crystal & symmetry & system & method & calculated smallest direct gap [eV] & measured \\
\hline
PbFBr & P4/nmm & on the lattice of PbFCl & DFT (PBEsol) & 2.531 & - \\
Y₆MoO₁₂ & R3̄ & - & HSE06@PBE & 4.300 & - \\
AlBN₂ & P3m1 & under biaxial strain of -4.5% in the (0001) plane, other dimensions fixed & GW (G0W0 from PBEsol) & 6.036 & - \\
ordered Si₀.₅Ge₀.₅ & P6̄m2 & -1.5% (101̄0) biaxial strain & GLLB-SC & 0.676 & - \\
boron phosphide (BP) & P6₃/mmc & - & HSEsol & 0.494 & BP (F-43m): smallest direct gap 4.25 eV (film, photo- and electroreflectance) \\
KBiHf₂O₆ & Amm2 & +1.5% (001) biaxial strain & HSE06@PBE & 5.146 & - \\
PZT 50/50 (Pb₂ZrTiO₆) & P4mm & uniaxial [110] strain of -2% & GLLB-SC & 3.716 & - \\
ordered Hf₀.₂₅Ti₀.₇₅O₂ & Cm & - & HSEsol & 4.519 & - \\
cubic CsPbBr3 & Pm-3m & +1.8% shear strain between [110] and [001] & HSE06@PBE & 1.919 & - \\
kyanite (Al₂SiO₅) & P1̄ & under an applied pressure of 1.5 GPa & PBEsol+D3 & 5.830 & Al2SiO5 (kyanite, P-1) at ambient pressure: band gap 9.4 eV (300 K, normal-incidence specular reflectance) \\
CsPbSnI5 & Fmmm & - & DFT (PBEsol) & 1.711 & - \\
sodium tetrathiotantalate (Na₃TaS₄) & P4̄3m & - & DFT (PBEsol) & 3.380 & - \\